PBEsol predicts that trigonal ScBN2 (P3m1, #156) has a volume of 9.9 Å³/atom.
PET-OMAD-S (machine-learned potential) gives monoclinic SnSi7C8 (Pm, #6) a volume of 11.0 Å³/atom.
PET-OMat-S (machine-learned potential) predicts that tetragonal Sn2CdCa (P4/mmm, #123) ((001)-plane biaxial strain: +2.4%) has a volume of 26.9 Å³/atom.
PBE gives orthorhombic NbTaP2 (Pmm2, #25) a volume of 16.0 Å³/atom.
PBE predicts that trigonal HfCr2CN2 (P3m1, #156) has a volume of 9.9 Å³/atom.
PBE+D3 predicts that cubic Sn2CaSrO6 (Fm-3m, #225) (external pressure of 2.5 GPa) has a volume of 13.5 Å³/atom.
PET-MAD-S 1.6 (machine-learned potential) gives Mo3Nb3Al2C4 (P-3m1) (-0.5% uniaxial strain along [11-20]) a volume of 12.9 Å³/atom.
rev-vdW-DF2 gives tetragonal VTaO5 (I4mm, #107) (external pressure of 4 GPa) a volume of 16.5 Å³/atom. When VTaO5 (Pnma) at ambient pressure is measured, the volume is 16.19 Å³/atom (diffraction).
rigid-ion Morse (force field) predicts that cubic SrZrO3 (Pm-3m) (at 1.5 GPa) has a volume of 14.3 Å³/atom. In the lab, SrZrO3 (Pnma) at ambient pressure shows a volume of 13.79 Å³/atom (diffraction).
PBE predicts that monoclinic MnGeS2 (C2/m, #12) has a volume of 18.6 Å³/atom.
rev-vdW-DF2 gives Mo4S3Se4Te (Pm) a volume of 20.0 Å³/atom.
SevenNet-l3i5 (machine-learned potential) predicts that cubic tungsten(VI) oxide has a volume of 14.4 Å³/atom. Experimentally, WO3 (P21/c) has a volume of 13.22 Å³/atom (diffraction).
PBEsol predicts that rhombohedral CdBaF2Cl2 (R-3m, #166) has a volume of 24.0 Å³/atom.
PBEsol predicts that Cs2GeI6 (Fm-3m) has a volume of 40.4 Å³/atom.
MACE-MPA-0 (machine-learned potential) gives orthorhombic NbZrO4 (Pmc21, #26) a volume of 11.7 Å³/atom.
rSCAN gives Pd2GeSi (P4/mmm) (at 8 GPa) a volume of 14.2 Å³/atom.
r2SCAN gives tetragonal AlGaIn2Sb4 (P-4m2, #115) a volume of 32.1 Å³/atom.
r2SCAN gives D03 W3Ta a volume of 16.2 Å³/atom.
PET-MAD-S 1.6+D3(BJ) (machine-learned potential) gives hexagonal tungsten sulfoselenide (P-6m2, #187) a volume of 19.3 Å³/atom.
Stillinger-Weber (force field) gives tetragonal ZnCdS2 (P-4m2, #115) a volume of 22.2 Å³/atom.
PBE predicts that monoclinic In4As2NSb (Pm, #6) has a volume of 27.1 Å³/atom.
PET-OMat-S (machine-learned potential) gives AuAgAl (R3m) a volume of 17.4 Å³/atom.
PBE gives B2 ZnAu (Pm-3m, #221) ((001)-plane biaxial strain: +2%) a volume of 16.3 Å³/atom. As measured, unstrained ZnAu (Pm-3m) has a volume of 15.48 Å³/atom (diffraction).
PBEsol gives In5Ga3S8 (C2) a volume of 23.0 Å³/atom.
revPBE predicts that rhombohedral TaScC2 (R-3m, #166) has a volume of 11.9 Å³/atom.
rSCAN predicts that GaAlNBi (Pmm2) has a volume of 19.5 Å³/atom.
r2SCAN+D3(BJ) predicts that trigonal ZrHfSe3Te (P3m1, #156) ((0001)-plane biaxial strain: -1%) has a volume of 26.2 Å³/atom.
MACE-MPA-0+D3(BJ) (machine-learned potential) gives monoclinic Sn5S3Se7 (Cm, #8) a volume of 24.5 Å³/atom.
SCAN gives NaCl-type indium(III) antimonide a volume of 27.7 Å³/atom. Experimentally, InSb (F-43m) has a volume of 33.85 Å³/atom (diffraction).
PBE predicts that TiW (Pm-3m) has a volume of 16.0 Å³/atom.
PBE gives tetragonal Hf2ScNaO6 (I-42m, #121) (external pressure of 8 GPa) a volume of 12.1 Å³/atom.
PET-OMAD-S (machine-learned potential) gives MgO (Fm-3m) (at 9 GPa) a volume of 8.9 Å³/atom. Experiment gives MgO (Fm-3m) at ambient pressure a volume of 9.31 Å³/atom (296 K, diffraction).